Formula, Symmetry, Case, experiment, Theory, Remark, Electron affinity [eV]
Mo2SSe2Te, Cm, "sheet, 4 layers", -, mTASK, doubtful, 3.67
calcium squarate, I4_1/amd, "(110) surface, 7.3 Å film", -, DFT-PBEsol, -, 3.69
ordered In0.25Ga0.75Se0.75S0.25, -, "V_{Se}^{0} defect (next to 1 Ga and 2 In) in a sheet, 32-atom cell", -, DFT-HSE06, doubtful, 4.08
strontium metasilicate, Pna2_1, "(010) surface, 22.5 Å film", -, optB86b-vdW, -, 1.94
AgYOSe, R-3m, "(11-20) surface, 5.9 Å film", -, DFT-r2SCAN, "doubtful: the cells may differ in a second way, such as a distortion that only some of them made, so their differences needn't come from the stated change", 3.22
potassium cyanide, Pmmn, "(001) surface, 5.3 Å film", -, r2SCAN+rVV10, -, 0.69
Mg2ZnTe3, Cc, "(010) surface, 6.7 Å film", -, MVS, -, 3.45
chalcopyrite SnCdSb2, -, "(110) surface, 13.8 Å film", -, SCAN+rVV10, -, 4.50
NiY6Br10, P-1, "(010) surface, 8.1 Å film", -, DFT-r2SCAN, -, 3.25
ordered AlP0.2As0.2Sb0.6, Imm2, "(010) surface, 8.4 Å film", -, vdW-DF2, -, 3.98
magnesium iodide, R-3m, "atomically thin sheet, 3 layers", -, r2SCAN+rVV10, -, 2.60
CdAg2P2S6, C2/c, "atomically thin sheet, 1 layer", -, HLE17, -, 4.85
Y3Sc2InN6, Cmmm, "(010) surface, 21.3 Å film", -, vdW-DF-cx, -, 3.24
Pb2UTeO8, P2_1/c, "(001) surface, 4.0 Å film", -, r2SCAN+rVV10, -, 4.13
michenerite (BiPdTe), -, "(001) surface, 6.6 Å film", -, r2SCAN+SOC, -, 4.38
MgBeSe2, Cm, "(010) surface, 5.8 Å film", -, DFT-HSE06, -, 3.21
CoCs3H6, Fm-3m, "(110) surface, 12.4 Å film", -, DFT-HSE06, -, 1.15
cubic BaF2, Fm-3m, "(110) surface, 8.7 Å film", -, DFT-PBEsol, -, 0.74
BiCuCa, Pnma, "(010) surface, 9.2 Å film", -, DFT-r2SCAN, -, 3.24
RbCsHOCl, Cm, "(010) surface, 12.9 Å film", -, WC, -, 1.55
Rb2PoCl6, I4/m, "(101) surface, 11.9 Å film", -, DFT-r2SCAN, -, 3.30
NiAs-type barium monoxide, P6_3/mmc, "(10-10) surface, 9.7 Å film", BaO (Fm-3m): electron affinity 1 eV, DFT-PBEsol, -, 0.82
Ag3PTe4, Pmn2_1, "(100) surface, 17.3 Å film", -, DFT-HSE06, -, 3.61
Bi2Se3, R-3c, "(0001) surface, 13.0 Å film", -, DFT (LDA), -, 4.23
CeYbSe3, Cmcm, "(110) surface, 7.6 Å film", -, DFT-PBEsol, -, 4.59
TlRbCsSb, Imm2, "(010) surface, 9.3 Å film", -, r2SCAN+SOC, -, 1.87
germanium monoselenide, R-3m, "atomically thin sheet, 1 layer", GeSe (Pnma): electron affinity 4.27 eV (ionisation energy less the band gap), TPSS, doubtful, 3.30
ordered Ba0.5Sr0.5WO4, I-4m2, "(100) surface, 3.9 Å film", -, DFT-PBEsol, -, 2.46
WGaInO6, P-42_1m, "(100) surface, 4.7 Å film", -, HISS+SOC, -, 4.77
ordered Ga0.25Al0.75P0.5Sb0.5, Cm, "(010) surface, 6.2 Å film", -, DFT-PBEsol, -, 5.07
lutetium(III) telluride, Fddd, "(001) surface, 18.9 Å film", -, DFT-PBEsol, -, 4.29
ordered SrS0.8Se0.2, C2/m, "(100) surface, 12.3 Å film", -, r2SCAN+D3(BJ)-ATM, -, 2.31